Calculated properties

MnCd2I5Cl (Cm) by optB86b-vdW → maximum local spin moment 4.353 μ_B
In6CdZn2W3 (Fmmm) by HSE12 → electronic density of states near the Fermi level (within about 0.4 eV) 0.079 states/eV per atom
B3N2As (I-4m2) by HSE12s → calculated minimum direct band gap 1.974 eV
cinnabar (HgS) (P3221), +3% biaxial strain in the (0001) plane, other dimensions held by rev-vdW-DF2 → E_strained − E_unstrained 4.863 meV per atom, mean biaxial stress (tension positive) 0.963 GPa
Ga3AlBa2O8 (P1) by DFT-PBEsol → static dielectric constant ε_0 12
In2AsSb (P-4m2) by DFT-PBEsol → G_VRH 22.60 GPa, VRH-averaged elastic modulus E 58.64 GPa, stiffness matrix element C11 83.02 GPa, stiffness matrix element C12 23.78 GPa, stiffness matrix element C13 38.07 GPa, stiffness matrix element C33 67.80 GPa
Cd6SeTe5 (P-4m2) by PET-OMat-S (machine-learned potential) → stiffness matrix element C44 19.40 GPa, ν_VRH 0.328, longitudinal wave velocity of the polycrystalline aggregate 3.140 km/s, speed of sound (shear waves, polycrystal) 1.588 km/s, Debye temperature (elastic) 161.7 K
Ga2Sc6O (Fm-3m) by DFT-r2SCAN → volume per atom 19 Å^3/atom
Ni5Cr (P-62m) by DFT-r2SCAN → formation energy per atom 0.1 eV atom⁻¹
AuBa2 (Cmce) by TPSS (remark: doubtful: it includes the strain energy of another functional's geometry) → formation energy per atom -0.4 eV atom⁻¹
ZnHg3PbTe5 (R3m) by DFT-r2SCAN → average electron effective mass 0.07 m₀
ZrHfS4 (P-3m1), (0001) in-plane biaxial strain of +2.25%, no out-of-plane cell relaxation by DFT (LDA) → E_strained − E_unstrained 10.38 meV per atom, mean biaxial stress (tension positive) 3.636 GPa
vanadium ditelluride (P-3m1), shear strain of +1.2% between the [1-100] and [0001] directions by HISS → maximum local spin moment 2.043 μ_B
RuCuCaSi2 (I-4m2) by DFT-HSE06 → calculated band gap 0.0 eV
V2ZrS4Se2 (P-3m1), biaxially strained by -1.5% in the (0001) plane by rVV10+SOC → electronic density of states near the Fermi level (within about 0.2 eV) 0.398 states/eV per atom, maximum local spin moment 1.101 μ_B, largest absolute orbital contribution to an atom's magnetic moment 0.011 μ_B
CuGaSe2 (P-4m2) by DFT-r2SCAN → volume per atom 22 Å^3/atom; vs measured: CuGaSe2 (I-42d): volume 21.76 Å³/atom (293 K, diffraction)